Calculations on rhombohedral Mg5Y (space group R32, no. 155) with PET-MAD-S 1.6 (machine-learned potential) yield a volume per atom of 24.9 A^3/atom. Calculations on a neutral Ru-site vacancy (V(Ru)) (next to 2 Co, 4 Mo, 4 Rh and 2 Ru) in monoclinic MoRuRhCo (space group Pm, no. 6) (32-atom supercell, referenced to the pure elements) with vdW-DF2 (remark: doubtful: it includes the strain energy of another functional's geometry) yield an energy of formation of 0.68 eV. With PBEsol, we obtain for tetragonal ScAuAg(1 1 0) (space group I4mm, no. 107) (slab thickness = 5.0 Å) a WF of 4.01 eV. With r2SCAN+D3(BJ), we obtain for S-site Cl (Cl(S)) (site 2 of 3) in trigonal TaSnS3Se (space group P3m1, no. 156) (1 in every 12 substituted) an energy of substitution of 0.16 eV. Calculations on monoclinic MoVPt2Se8 (space group P2, no. 3) with HSE06 (remark: doubtful) yield a total magnetic moment per atom of 0.08 μB per atom. With HSE06, we obtain for Zn3As2O6 (space group P21/c) (remark: doubtful) a hole eff. mass (directional harmonic avg.) of 3.191 m₀. Calculations on monoclinic RuSbAs (space group P2_1/c, no. 14) with HISS+SOC yield a calculated energy gap of 1.03 eV. With MS2, we obtain for W-site Re (Re(W)) (next to 3 Mo, 2 Nb and 3 W) in monoclinic ordered NbW2.5Mo2.5 (space group C2/m, no. 12) (Re doping level: 20%) a D(E) averaged from about 0.4 eV below to about 0.4 eV above EF of 0.498 states/eV per atom. Calculations on the (001) surface of RhO2 (space group Pa-3) (14.4 Å film) with PBEsol yield a WF of 5.68 eV. Calculations on tetragonal Ni7GeSb2P2 (space group I4/mmm, no. 139) with PBEsol (remark: doubtful: it relaxed to a cell whose proportions differ from the given one's by over 8%) yield a D(E) averaged from about 0.4 eV below to about 0.4 eV above EF of 0.433 states/eV per atom. Calculations on a neutral Hf-site vacancy (V(Hf)) (3-fold site) in trigonal Hf2SnS5Te (space group P3m1, no. 156) (supercell size: 36 atoms) with rVV10 yield a D(E) averaged from about 0.4 eV below to about 0.4 eV above EF of 0.147 states/eV per atom. With LDA, we obtain for monoclinic silver metaborate(0 0 1) (space group C2/c, no. 15) (slab thickness = 9.5 Å) an E_vac − E_CBM of 4.76 eV. With PBEsol, we obtain for Si-site Sn (Sn(Si)) in orthorhombic zinc metasilicate (space group Ibam, no. 72) (Sn doping level: 8.33%) a cell length a of 9.403 Å, a lattice parameter b of 10.96 Å, a c lattice constant of 5.547 Å, an average of the 4 shortest interatomic distances from the doping site of 1.917 Å and a volume change per atom of 2.040 %. With r2SCAN+rVV10, we obtain for Mo substituting for Cr in CrRu3 (space group P-6m2) (1 in 9) an energy of substitution of -0.35 eV. With MS2, we obtain for Si-site Ge (Ge(Si)) (10-fold site) in rhombohedral Co2AuSi4 (space group R-3m, no. 166) (1 in every 16 substituted) (remark: doubtful: it includes the strain energy of another functional's geometry) an energy of substitution of 0.38 eV. Calculations on monoclinic Se18S8I (space group C2, no. 5) (middle pair) with HSE06+D3(BJ) yield a calculated largest energy gap near the Fermi level of 0.670 eV and a calculated HOMO-LUMO gap of 0.586 eV. With r2SCAN, we obtain for monoclinic Ba2ZnSn(0 1 0) (space group P2_1/m, no. 11) (slab thickness = 9.6 Å) a surface energy per unit area of 0.56 J m⁻². Calculations on S-site Se (Se(S)) (site 2 of 3) in wurtz-stannite Ag2CdGeS4 (1 in every 16 substituted) with SevenNet-0 (machine-learned potential) yield an energy of substitution of 0.11 eV. Calculations on orthorhombic MgCu2SiS2Se2(1 1 0) (space group Fmm2, no. 42) (slab thickness = 13.8 Å) with PBEsol yield an E_vac − E_CBM of 4.41 eV. Calculations on a (001)-oriented film of TaNb2 (thickness ~10 Å, Hf replacing the outermost Nb atoms) with HSE06 yield a WF of 3.37 eV. With PBEsol, we obtain for a neutral O-site vacancy (V(O)) (next to 1 Al) in orthorhombic Sr4MoAlO8 (space group Cmmm, no. 65) (supercell size: 28 atoms) a D(E) averaged from about 0.4 eV below to about 0.4 eV above EF of 0.270 states/eV per atom, a DOS spin polarization near EF of 83.99 % and a total magnetic moment per cell of 4 μ_B. With SevenNet-0 (machine-learned potential), we obtain for a neutral Cu-on-Au antisite defect (Cu(Au)) (next to 3 Bi, 2 Cu and 3 Sn) in trigonal Au2Cu2Sn3Bi (space group P3m1, no. 156) (32-atom supercell, referenced to the pure elements) an energy of formation of 0.36 eV. Calculations on Ge-site Sn (Sn(Ge)) in orthorhombic germania (space group Ima2, no. 46) (Sn doping level: 12.5%) with HISS yield a calculated largest energy gap near the Fermi level of 6.541 eV and a calculated HOMO-LUMO gap of 6.541 eV. In the lab, undoped GeO2 (rutile, P42/mnm) shows a band gap of 4.68 eV (10 K, optical absorption). With HSE03, we obtain for monoclinic Zn2Ga2Al3(1 0 0) (space group C2/m, no. 12) (slab thickness = 5.7 Å) (remark: doubtful) a D(E) averaged from about 0.2 eV below to about 0.2 eV above EF of 0.427 states/eV per atom. Calculations on monoclinic Ca2Pd2Ga(1 0 0) (space group C2/c, no. 15) (slab thickness = 9.5 Å) with HSE06 yield a calculated energy gap of 0.00 eV. Calculations on I substituting for Te (site 1 of 2) in Sn5Te6 (space group C2/m) (1 in 18) with r2SCAN yield a cell length a of 7.649 Å, a lattice parameter b of 13.34 Å, a c lattice constant of 7.678 Å, an average of the 5 shortest interatomic distances from the doping site of 3.324 Å and a volume change per atom of 1.430 %. With PBEsol, we obtain for rhombohedral ordered Mg0.25Zn0.75Se0.75Te0.25 (space group R3m, no. 160) a ΘD (elastic) of 240.5 K. With r2SCAN, we obtain for Si substituting for O (next to 1 Sn) in Ruddlesden-Popper Ba2SnO4 (space group I4/mmm) (1 in 20) a calculated largest energy gap near the Fermi level of 1.239 eV and a calculated HOMO-LUMO gap of 1.239 eV. Calculations on a neutral P-site vacancy (V(P)) in orthorhombic CoPTe (space group Pmn2_1, no. 31) (24-atom supercell, referenced to the pure elements) with PBEsol yield an energy of formation of 2.43 eV. With r2SCAN, we obtain for a neutral Fe-on-Rh antisite defect (Fe(Rh)) in cubic Fe7Rh (space group Im-3m, no. 229) (supercell size: 32 atoms) a mean outward NN displacement Δr around the defect of -0.032 Å and a largest displacement magnitude among host-lattice atoms of 0.032 Å. With PBEsol, we obtain for tetragonal TiCo2Ni3Al4 (space group P4mm, no. 99) an elastic modulus C33 of 236.5 GPa, an elastic modulus C44 of 121.5 GPa and a Poisson's ratio (Voigt–Reuss–Hill average) of 0.337. With PBEsol, we obtain for monoclinic Pd4CuSn(0 1 0) (space group C2/m, no. 12) (slab thickness = 4.3 Å) a surface energy per unit area of 1.76 J m⁻².